Task: estimate the HSE06 result for cobaltite (cobalt arsenide sulfide).
Answer: theoretical minimum vertical gap between the valence and conduction bands 2.12 eV and theoretical Eg^SOC 1.74 eV
In experiments on CoAsS (Pca21), the band gap is 0.5 eV (cobaltite).

Q: What does r2SCAN give for a dilute Yb impurity in hexagonal AlHf₄N₃ (P6₃/mmc)?
A: The enthalpy of solution of Yb is -1.06 eV, the ytterbium solution energy E_sol at saturation is -0.44 eV and the misfit volume of Yb is 2.5 Å3.

Q: What does r2SCAN give for the (100) surface plane of monoclinic Cu₂IrO₅ (C2/c)?
A: The workfunction is 6.06 eV.

Q: What does r2SCAN give for the (0001) surface plane of trigonal BaGaSiH (P3m1) (remark: may be polar)?
A: The surface energy per unit area is 0.76 J m⁻².

Q: What does r2SCAN give for the (011̄1) surface plane of trigonal NiZnSb₂ (P3̄m1) (no spin)?
A: The surface energy per unit area is 0.58 J m⁻².

Task: estimate the r²SCAN+rVV10 result for cubic LiIn₅O₈ (F4̄3m).
Answer: density 6.45 g/cm^3, energy above the convex hull of competing phases 62 meV per atom and energy of cohesion 4.56 eV per atom

Q: What does r2SCAN give for a neutral Fe vacancy (V_Fe) in orthorhombic Fe₅Pt₆Ge (Immm)?
A: The ΔM_tot per vacancy is -2.85 Bohr magnetons.

Q: What does r²SCAN+rVV10 give for UO2(C3H12N2)(SO4)2·H2O (P2/c)?
A: The E_f is -1.11 eV per atom.

Task: estimate the r²SCAN+rVV10 result for orthorhombic BaBi₂ (Cmcm).
Answer: density 8.37 g/cm^3, energy above the convex hull of competing phases 31 meV per atom, energy of cohesion 3.23 eV per atom and density of states at the Fermi energy 0.24 per eV per atom

Q: What does r2SCAN give for monoclinic AsTeSe (C2/m)?
A: The E_f is -0.04 eV per atom.

Q: What does DD-r²SCANH give for tetragonal KNa₃Li₁₂Si₄O₁₆ (I4/m)?
A: The theoretical bandgap energy is 9.08 eV.

Task: estimate the HSE06 result for monoclinic RbKCO₃ (P2₁/c).
Answer: theoretical bandgap energy 5.47 eV

Q: What does the RPA on parting layers (on PBEsol's orbitals, with vdW-DF-cx's spacing and relaxation) give for rhombohedral SbSiTe₃ (R3̄)?
A: The RPA exfoliation energy is 16.5 meV Å⁻².

Task: estimate the r2SCAN result for the (110) surface plane of tetragonal TiPt₈ (I4/mmm).
Answer: workfunction 5.39 eV

Q: What does r2SCAN give for the (2̄11) surface plane of triclinic Fe₄Ni₃ (P1̄)?
A: The workfunction is 4.90 eV.

Task: estimate the G0W0 with the Bethe-Salpeter equation (from r²SCAN) result for tetragonal Y₂Si₃O₃N₄ (P4̄2₁m).
Answer: lowest direct excitonic transition energy from G₀W₀ and the Bethe–Salpeter equation 4.95 eV and theoretical excitonic binding energy entering the optical bandgap 0.59 eV

Task: estimate the r2SCAN result for tetragonal Al₂SbAs (P4̄m2).
Answer: r2SCAN electronic dielectric constant 9.36

Q: What does r2SCAN give for the (110) surface plane of orthorhombic HgGaAlO₄ (Imma)?
A: The adsorption energy of NH₃ at a cation site is -0.89 eV.

Task: estimate the r2SCAN result for the (131) surface plane of orthorhombic Ni₄Si (Cmmm).
Answer: surface energy per unit area 2.24 J m⁻²

Q: What does HSE06 give for orthorhombic Y₂Ti₃O₉ (Pnma)?
A: The theoretical minimum vertical gap between the valence and conduction bands is 3.91 eV.

Task: estimate the r²SCAN+rVV10 result for hexagonal Au₂Bi₃ (P6₃/mmc).
Answer: incompressibility 81 GPa

Q: What does r2SCAN give for the (101̄1) surface plane of hexagonal Ta₂V₃Os (P6₃/mmc)?
A: The workfunction is 3.91 eV.

Task: estimate the r2SCAN result for Hf2Al4C5 (R-3m).
Answer: surface energy γ of the lowest-energy face in its most stable termination 1.19 J m⁻² and electron work function for the energetically most favorable surface orientation and termination 4.15 eV

Q: What does r2SCAN give for LiIrZn2 (Fm-3m)?
A: The magnetization M is 0.00 Bohr magnetons per atom.

Task: estimate the r²SCANh result for a neutral O vacancy (V_O) in monoclinic SnGeO₄ (P2₁/c) (O-rich).
Answer: formation energy E_f 4.56 eV

Task: estimate the r2SCAN result for orthorhombic NaNi₅As₃ (Cmcm).
Answer: elongation of the Wulff shape 1.11, flatness of the crystal's equilibrium form 1.05, surface area fraction of the dominant form on the equilibrium crystal shape 19 %, Wulff-averaged surface energy 1.148 J m⁻², formation energy of a 5 nm nanoparticle -0.232 eV per atom and ECS sphericity 0.96

Q: What does r²SCAN+U give for MnNb2O6 (Pbcn)?
A: The shear modulus is 64 GPa and the Young's modulus of elasticity is 169 GPa.

Q: What does r2SCAN give for the (114) surface plane of orthorhombic Ba₃Pt₄Bi₄ (Immm)?
A: The surface energy per unit area is 0.49 J m⁻².

Q: What does PBEsol give for tetragonal Ca₅Si₃ (I4/mcm)?
A: The E_f is -0.52 eV per atom.
When Ca5Si3 (I4/mcm) is measured, the formation enthalpy is -0.5731 eV/atom (powder, 298 K, Knudsen effusion mass spectrometry and microbalance).

Task: estimate the HSE06 result for monoclinic ZnC₆O₈N₂·2H₂O (C2/c).
Answer: theoretical bandgap energy 3.08 eV

Task: estimate the r2SCAN result for W23Rh48Pt (Pm) (no spin).
Answer: density 15.13 g/cm^3, energy of cohesion 6.51 eV per atom and density of states at the Fermi energy 0.549 per eV per atom

Q: What does r2SCAN give for the (111) surface plane of triclinic Mn₄Al₁₁ (P1̄)?
A: The surface energy per unit area is 1.49 J m⁻².